Computed values

tetragonal In2ClF2 [No. 139] / G₀W₀@r2SCAN / band narrowing at E_F from r2SCAN to G0W0 -11 % / occupied band width W_occ (G0W0 starting from r²SCAN) 8.58 eV / quasiparticle residue Z_F at the Fermi surface in G₀W₀ starting from r2SCAN 0.58
tetragonal Li2GeV2O8 [No. 81] / HSE06 / calculated direct band gap 5.11 eV / calculated E_g (with SOC) 4.92 eV
monoclinic NpCaO4 [No. 12] / r2SCAN+U / maximum on-site magnetic moment 0.98 μ_B / volume magnetization μ_0M 0.15 T / E(lowest non-FM order) − E(FM) 2 meV per magnetic atom
monoclinic MoCuO4 [No. 12] / r2SCAN+U / bulk elastic modulus 76 GPa; vs experimental value: MoCuO4 (α, P-1): bulk modulus 67 GPa (second-order Birch-Murnaghan fit, B' fixed at 4, high-pressure powder XRD)
RbCrTiV2O8 [P-1] / r2SCAN+U (remark: without scattering by spins) / lattice thermal conductivity along the a axis at 300 K from the Boltzmann transport equation with r2SCAN+U 3.24 W m-1 K-1 / lattice thermal conductivity along the b axis at 300 K (BTE, r2SCAN+U) 8.54 W m-1 K-1 / lattice thermal conductivity along the c axis at 300 K (BTE, r2SCAN+U) 3.67 W m-1 K-1 / phonon thermal conductivity κ_ph in the direction where it is highest, from the Boltzmann equation with r2SCAN+U at 300 K 8.55 W m-1 K-1 / directionally averaged isotopically pure lattice thermal conductivity κ_lat at 300 K from the Boltzmann transport equation with r²SCAN+U 5.04 W m-1 K-1
monoclinic NiCs5O4 [No. 14] / r2SCAN+U / shear modulus of elasticity 6 GPa / E 17 GPa
hexagonal ordered In0.25Ga0.75N [No. 186] / HSE06 / calculated electronic band gap 2.33 eV; vs experimental value: In0.25Ga0.75N (alloy, wurtzite, P63mc): band gap 2.71 eV (film, spectroscopic ellipsometry)
monoclinic In2AgLiTe4 [No. 7] / r2SCAN / bulk elastic modulus 32 GPa